Cd₃AgCa₂As₄ (space group P3̄m1, trigonal) was studied in r²SCAN, where its bulk modulus K equals 56 GPa.
Within r²SCAN, Ta₅K₂N₈ (space group P2/m, monoclinic) is found to have a bulk modulus K of 182 GPa.
Within an estimate of Ce³⁺'s light (PBEsol ΔSCF and a learned potential's force constants), YLuCs₂Si₂S₈ (space group P2₁, monoclinic) is found to have an estimated Stokes shift for trivalent cerium of 0.31 eV and an estimated bandwidth of each component of the Ce³⁺ emission doublet at 300 K of 218 meV.
Within GGA-PBEsol, Sc₄YSbAs₄ (space group I4/m, tetragonal) is found to have a bulk modulus K of 85 GPa.
Al₃InTe₆ (space group P3₂, trigonal) was studied in r2SCAN+rVV10, where its ΔHf equals -0.5 eV atom⁻¹.
Within r2SCAN+rVV10, against HSE06's band edges, Al on Sn's site in MgSnN2 (space group R-3m) is found to have an ionisation energy of the Al acceptor (EA − E_VBM) of 0.41 eV and a distance of the deepest charge transition level from the closer band edge of 0.41 eV.
Mg₈Sr₃BaN₈ (space group P2/m, monoclinic) was studied in r2SCAN+rVV10, where its density equals 4.03 g/cm³, its formation energy with respect to competing phases equals 24 meV/atom and its crystal binding energy relative to isolated atoms equals 3.94 eV atom⁻¹.
Within r2SCAN+rVV10, AlNdBa₂O₅ (space group P2₁, monoclinic) is found to have a ΔHf of -3.3 eV atom⁻¹.